## CuSrSb [P63/mmc]
DFT-HSE06 results
magnetic moment: 0.0 μB per atom

## GeAsTe [P-3m1]
vdW-DF3-opt2 results
density: 5.98 g/cm³
energy above competing phases: 17 meV/atom
states at Fermi level: 0.06 per eV per atom

## LuLiO2 [I41/amd]
DFT-r2SCAN results
static dielectric constant: 23

## quartz-type GeO2
r2SCAN, of the electrons alone, at long wavelengths results
refractive index: 1.717
birefringence: 0.028
experiment: refractive index = 1.735 (quartz), size of the birefringence = 0.04 (hexagonal)

## In3Y5 [I4/mcm]
r2SCAN, from the Fermi surface results
mean plasma frequency: 2.07 eV

## K2Si2O5 [Aea2], gap: G0W0
the Bethe-Salpeter equation (on r2SCAN's bands, from G0W0's gap) results
calculated photon energy of the first bright exciton (counted from G0W0's gap): 6.55 eV

## W2BaTeO9 [P21]
DFT-r2SCAN results
magnetic moment: 0.0 μB per atom

## Hg2CsCl5 [P31m]
r2SCAN+rVV10 results
formation energy: -1.2 eV per atom

## Hg2BOF3 [P21/m]
r2SCAN+rVV10 results
magnetic moment: 0.0 μB per atom

## In2CaS4 [P-3m1]
DFT (LDA) results
volume: 24 Å³ per atom
experiment: In2CaS4 (Fd-3m): volume = 22.33 Å³/atom (diffraction)

## BrF5 [Cmc21]
HSE06 with spin-orbit coupling results
excess of the least direct gap over the band gap with spin-orbit coupling in HSE06: 0.13 eV
valley splitting of the valence edge in HSE06: 6 meV

## Cs2LiInF6 [Fm-3m]
DFT-r2SCAN results
electronic permittivity: 2.36
lowest optical vibration at Γ: 85 cm⁻¹
highest vibration at Γ, with the longitudinal shift: 455 cm⁻¹

## rhombohedral Sb2Te3 [R-3m]
optB86b-vdW results
volume: 33 Å³ per atom
experiment: volume = 31.24 Å³/atom (diffraction)

## Sc6MgS8 [Fm-3m]
DFT-PBEsol results
magnetic moment: 0.0 μB per atom

## AlKSi [Cmcm]
DFT-r2SCAN results
formation energy: -0.1 eV per atom

## Li6CaBr8 [Fm-3m]
DFT-r2SCAN results
remark: without LO-TO splitting
highest zone-center phonon: 341 cm⁻¹